ordered Ga0.5Al0.5P (R3m), biaxial ε_∥ = +1.2%, (0001) plane
functional: LDA
energy difference ΔE with respect to the unstrained lattice: 3.523 meV per atom
average in-plane stress (tensile positive): 2.324 GPa

δ-tungsten mononitride, biaxial ε_∥ = -2.25%, (0001) plane
functional: LDA
volume: 10 A^3/atom
experiment: unstrained WN (P-6m2): volume 10.23 Å³/atom (diffraction)

Al2 Ni1 (Immm), biaxial ε_∥ = -0.8%, (001) plane
functional: PBE
volume: 13 A^3/atom

As1 Ca4 K1 O3 (P-6m2), -3% equibiaxial strain in (10-10), other strain components zero
functional: PBE
harmonic average of the effective mass of holes over crystal directions: 2.190 mₑ
energy difference ΔE with respect to the unstrained lattice: 13.13 meV per atom
average in-plane stress (tensile positive): -2.882 GPa

Hg1 Pb2 S2 Te1 (P3m1)
functional: PBE+D3(BJ)
bulk modulus B_0: 27 GPa

TiO2 (P3221)
functional: PBE0
calculated energy gap: 5.8 eV
experiment: TiO2 (phase not stated): band gap 3.0 eV (bulk)

ordered In0.2Ga0.8P (R3m), at 0.5 GPa
functional: PBEsol
calculated energy gap: 1.1 eV

ordered CdTe0.5S0.5 (P4/mmm)
functional: PBE
bulk modulus B_0: 57 GPa

Co1 Ir1 Ni1 Ta1 (Pmmm)
functional: SevenNet-l3i5 (machine-learned potential)
volume: 13 A^3/atom

Cr3 Re1 Si4 (R3)
functional: LAK
remark: doubtful
total magnetic moment per atom: 0.7 μB per atom

Nb1 O6 Sr2 V1 (P4/mmm), biaxial ε_∥ = -1.5%, (001) plane
functional: PBE
a-axis lattice constant: 5.545 Å
unit-cell edge length c: 4.019 Å
ρ: 5.578 g cm⁻³
average distance from each atom to its closest neighbor: 2.130 Å
minimum first-shell distance around V: 1.953 Å
first-shell V bond distance (max.): 2.010 Å

Ga1 In1 O3 (R32), biaxial ε_∥ = -1%, (0001) plane
functional: PBEsol
remark: doubtful
harmonic average of the effective mass of holes over crystal directions: 2.181 mₑ

C1 Si5 (P3m1)
functional: AM05+SOC
near-Fermi-level density of states (DOS, window half-width ≈ 0.2 eV): 0.108 states/eV per atom

Hf1 Ni2 Si2 (I4/mmm), uniaxial strain ∥ [001]: +1%
functional: PW91
near-Fermi-level density of states (DOS, window half-width ≈ 0.2 eV): 0.542 states/eV per atom

Bi1 Re1 Sb1 Sr1 (I4/mmm)
functional: MACE-MPA-0 (machine-learned potential)
remark: doubtful: it relaxed to a cell whose proportions differ from the given one's by over 8%
volume: 28 A^3/atom

Co7Ge2Si2 (P3m1)
functional: r2SCAN
near-Fermi-level density of states (DOS, window half-width ≈ 0.4 eV): 0.795 states/eV per atom
spin polarization around the Fermi energy: -42.80 %
largest on-site spin moment: 1.531 Bohr magnetons